Within PBEsol, IrNi7Ge4 (space group No. 164) is found to have a formation energy from the elements of -0.3 eV/atom.
CF2OS (space group No. 14) was studied in vdW-DF2, where its atomic volume equals 15 Å³ per atom.
C4H20Cl6Ir2O6 (space group P-1) (+0.8% biaxial strain in the (001) plane) was studied in r²SCAN+D3(BJ), where its theoretical bandgap equals 2.5 eV.
Ir3CuAl6 (space group No. 156) was studied in v2-sregTM, where its DOS near EF (about ±0.2 eV) equals 0.402 states/eV per atom.
Within LDA, Sn3TeSe5 (space group No. 146) (remark: doubtful: it includes the strain energy of another functional's geometry) is found to have a formation energy from the elements of -0.3 eV/atom.
HfVMo2N2 (space group Amm2) (on the lattice of TiVMo2N2) was studied in r2SCAN, where its mean nearest-neighbour (NN) spacing equals 1.955 angstrom and its mean distance d_avg of the 3 nearest atoms from the Hf site equals 2.131 angstrom.
Within PBEsol, TiMoRu2 (space group No. 123) (+0.8% (100) biaxial strain) is found to have an atomic volume of 14 Å³ per atom.
Within TPSS, ScOF (space group No. 59) is found to have a mh* (harmonic average over directions) of 1.320 m₀.
2H-ScCuO2 (uniaxial [0001] strain of +1.5%) was studied in LDA, where its theoretical lowest direct band-gap energy E_dir equals 2.312 eV. As measured, unstrained ScCuO2 (3-layer polytype, R-3m) has an optical gap of 3.88 eV (powder, UV-vis absorption spectra).
C7H10NO5P (space group No. 2) was studied in r²SCAN+D3(BJ)-ATM, where its electron effective mass equals 2.85 m₀.
Rb2PdBrCl2I (space group No. 38) was studied in WC, where its theoretical lowest direct band-gap energy E_dir equals 1.137 eV.
W3Sn (space group No. 223) was studied in HSE06, where its bulk elastic modulus equals 269 GPa.
Ni2Co3Ge (space group No. 164) was studied in MACE-MPA-0 (machine-learned potential), where its softest optical mode frequency at q = 0 (negative if unstable) equals 50.56 cm-1.
GeSiO4 (space group No. 113) (+1.6% (100) biaxial strain) was studied in HSE06@PBE, where its theoretical bandgap equals 4.7 eV.
KLiTlAs (space group No. 160) was studied in MN12-SX, where its theoretical lowest direct band-gap energy E_dir equals 1.105 eV.
Mn2IrCo2PdGa2 (space group No. 115) (under an applied pressure of 4 GPa) was studied in PBEsol, where its reflectance at 589 nm equals 52.16 %, its real refractive index (589 nm) equals 3.505, its extinction coefficient k at 589 nm equals 3.002, its real refractive index (193 nm) equals 1.591 and its extinction coefficient k at 193 nm equals 1.760.
CrFe5Pd2 (space group No. 139) (in the unit cell of CrFe5Cu2) was studied in r2SCAN (remark: doubtful), where its magnetization M equals 1.3 Bohr magnetons per atom.
Ta4W (space group No. 87) was studied in LDA, where its DOS near EF (about ±0.2 eV) equals 1.040 states/eV per atom.
Within PBEsol, Cr6AgSe8 (space group No. 148) is found to have a bulk elastic modulus of 73 GPa.
Within r2SCAN, hexagonal Ge2Bi2Te5 (space group No. 164) is found to have an electron effective mass of 0.11 m₀.
NpCl3 (space group No. 176) (+1.5% [0001] uniaxial strain, lateral dimensions fixed) was studied in PBEsol, where its mean nearest-neighbour (NN) spacing equals 2.866 angstrom, its minimum first-shell distance around Cl equals 2.866 angstrom and its longest Cl bond length in the first coordination shell equals 2.867 angstrom.
In2AgP (space group No. 63) was studied in PET-OMAD-S (machine-learned potential) (remark: doubtful: it relaxed to a cell whose proportions differ from the given one's by over 8%), where its softest optical mode frequency at q = 0 (negative if unstable) equals -51.97 cm-1.
Within PBEsol, Mg4PtCu3 (space group No. 123) is found to have a DOS near EF (about ±0.2 eV) of 0.304 states/eV per atom, an arithmetic mean of the Voigt and Reuss shear moduli of 41.11 GPa, a Hill-averaged Young's modulus of 106.8 GPa, an elastic stiffness coefficient c11 of 169.2 GPa, an elastic stiffness coefficient c12 of 18.64 GPa and an elastic stiffness coefficient c13 of 77.21 GPa.
Be2CuInTe4 (space group No. 121) was studied in HSE06, where its theoretical bandgap equals 1.6 eV.